Calculated properties

formula, space group, case, theory, remark, net spin moment [μB/atom], experiment
Sr2NiO3, Immm, -, DFT (PBEsol), -, 0.0, -
Ba2VO4, I4/mmm, -, optB86b-vdW+U, -, 0.1, -
BaMn2Sn2, I4/mmm, -, DFT (r2SCAN), -, 0.0, -
SnVAsO6, P312, -, hybrid DFT (HSE06), not the ground state, 0.2, -
Mn3HgTe4, P1, -3% uniaxial strain along [010], r2SCAN+rVV10, -, 0.0, -
Ce2O2Te, P-3m1, -, DFT (PBEsol), -, 0.4, -
SrRhF6, R-3, -, DFT (PBEsol), -, 0.1, -
CoRh2In, Fm-3m, -, DFT (r2SCAN), -, 0.7, -
Na2TiCrS4, P2/m, -, hybrid DFT (HSE06), -, 0.5, -
BaIrF6, R-3m, +0.75% biaxial strain in the (11-20) plane, DFT (PBEsol), -, 0.1, -
LiCrO2, Cmcm, -, DD-r2SCANH, -, 0.0, -
PdNO2F6, Cmmm, at 1.5 GPa, DFT (PBEsol), -, 0.1, -
antiperovskite Mn3PtN, Pm-3m, -, optB88-vdW+SOC, not the ground state, 1.9, -
Cs2BaMnBr6, P-3m1, on the lattice of Cs2SrMnBr6, DFT (PBEsol), -, 0.5, -
CaMnF6, R-3, -4.5% uniaxial strain along [0001], TM, -, 0.4, -
MoCo4Al3, P4/mmm, -, DFT (r2SCAN), -, 0.4, -
MnInCd, Pmmm, -, DFT (PBEsol), -, 0.0, -
Nd2Ni2GeSi, P-6m2, -, DFT (PBEsol), -, 1.0, -
CsNdO2, R-3m, at 2 GPa, PBE0-1/3, -, 0.8, -
In2PdNi, P4/mmm, on the lattice of Mg2PdNi, vdW-DF2, doubtful: it relaxed to a cell whose proportions differ from the given one's by over 8%, 0.0, -
ScPtCo4, F-43m, -, DFT (PBEsol), -, 1.0, -
Mn2InSn, P4/mmm, -, rev-vdW-DF2, not the ground state, 1.5, -
L10 NiFe, P4/mmm, -1.5% uniaxial strain along [100], DFT (r2SCAN), -, 1.8, "unstrained Fe0.5Ni0.5 (alloy, Fm-3m): saturation moment per atom = 1.56 μB (single crystal, 300 K, disordered, volume magnetization)"
PrAuGe, P6_3mc, -, DFT (PBEsol), -, 0.7, -
Heusler FeCo2Ge, Fm-3m, -, AM05+SOC, -, 1.4, net moment = 1.44 μB/atom
MnV3P2, I4mm, -, MS-B86bl, -, 0.6, -
Zr3FeRh2, P4/mmm, -, DFT (PBEsol), -, 0.1, -
CoAlRuCu, I4/mmm, -, r2SCAN+rVV10, -, 0.6, -
Cu3Au-type VPt3, -, -1.5% uniaxial strain along [001], DFT (r2SCAN), -, 0.3, "unstrained VPt3 (Pm-3m): saturation moment per atom = 0.025 μB (4.2 K, high-field magnetization to 150 kOe)"
MnIn, P6/mmm, -, MS1, -, 1.8, -
TiIrAg2, P4/mmm, -, HSE12s, -, 0.3, -
AuMnS2, R-3m, on the lattice of AuCoS2, hybrid DFT (HSE06), -, 0.5, -